DFT results

crystal & symmetry & case & experiment & theory & remark & result \\
\hline
Y2Sc3In3N8 & Cmm2 & - & - & PBE & doubtful & static dielectric constant 70 \\
Ti2CN & P4/mmm & (110) surface, 4.2 Å film & - & r2SCAN & doubtful: it includes the strain energy of another functional's geometry & surface energy 1.7 J/m² \\
Cd3SeS2 & Cmc21 & - & - & PET-OMat-S (machine-learned potential) & - & volume 27 Å³ per atom \\
tetragonal BaTiO3 & P4mm & neutral Ti on the Ba site (Ti(Ba)), 40 atoms per supercell, pure elements as reference & - & PBEsol & - & formation energy 2.6 eV \\
(101)-oriented MnSn2 surface & I4/mcm & thickness t = 10.3 Å & - & r2SCAN & - & work function 4.3 eV \\
YTh3P7Cl & P1 & close pair & - & PBEsol & - & interaction energy of the pair (negative for attraction) 0.834 eV \\
GeSi11 & Pmm2 & neutral H at an interstitial site (H(i)), 24-site supercell & - & PBE & doubtful & net spin moment of the cell 0.295 μB; largest spin moment on one atom 0.033 μB \\
LiI & - & slab cut parallel to the (001) plane, approx. thickness 15 Å, Na instead of the outermost Li & - & PBE & - & electron affinity 1.6 eV \\
YNbO4 & P2/c & neutral H at an interstitial site (H(i)), 24-site supercell & - & PBE & - & net spin moment of the cell 1 μB \\
Si2CGe & P3m1 & (11-20) surface, 3.5 Å film & - & LDA & - & work function 4.6 eV \\
cubic ZrC & - & - & volume 12.98 Å³/atom (298 K, diffraction) & PBEsol & - & volume 13 Å³ per atom \\
Zn2CdS3 & Cmc2_1 & - & - & PBEsol & - & mean distance from Cd to its 4 nearest neighbours 2.524 Å \\
Sb2SeTe2 & R3m & ultrathin sheet, number of layers: 1 & - & optB88-vdW & doubtful & ionization energy 5.2 eV \\
LuTaO4 & P2/c & Ti incorporated on the Ta sublattice (Ti(Ta)), site fraction 1/4 & - & PBE & - & theoretical widest gap near the Fermi level 3.765 eV; theoretical gap between filled and empty levels 0.000 eV \\
Bi2Sb2Se3TeS2 & Pm & ultrathin sheet, layer count 2 & - & MACE-MPA-0+D3(BJ) (machine-learned potential) & - & cleavage energy 0.4 J/m² \\
CsRbTl2Cl6 & F-43m & - & - & MS2 & doubtful: it includes the strain energy of another functional's geometry & energy of mixing from CsTlCl3 and RbTlCl3 in the Fm-3m structure 0.158 meV/atom \\
NbN & - & slab cut parallel to the (10-10) plane, approx. thickness 8 Å, Ta instead of the outermost Nb & - & PBE & - & density of states within about 0.2 eV of the Fermi level 0.486 states/eV per atom \\
(0001)-oriented rh-In2O3 surface & - & thickness t = 14.6 Å & - & PBEsol & - & surface energy 1.2 J/m² \\
Hf4N3 & I4/mmm & - & - & PBEsol & - & lattice constant a 4.480 Å; lattice constant c 9.023 Å; density 13.87 g/cm³; mean distance to the nearest neighbour 2.205 Å; shortest distance between two atoms 2.157 Å \\
(11-20)-oriented Ti4CoAlN2 surface & P-6m2 & thickness t = 5.9 Å & - & PBEsol & - & magnetic moment 0.1 μB per atom \\
(11-20)-oriented CdZnS2 surface & P3m1 & thickness t = 7.9 Å & - & PBEsol & - & surface energy 0.4 J/m² \\
Na2SiO3 & Cmc21 & neutral O vacancy (4-fold site), 36-atom cell & - & LDA & - & theoretical widest gap near the Fermi level 3.251 eV; theoretical gap between filled and empty levels 3.251 eV \\
Ti2C & R-3m & (11-20) surface, 4.6 Å film & - & PBE+rVV10L & - & density of states within about 0.2 eV of the Fermi level 1.207 states/eV per atom \\
Zn2PI & R3m & ultrathin sheet, layer count 2 & - & PBE+D3(BJ) & - & theoretical smallest direct gap 1.038 eV \\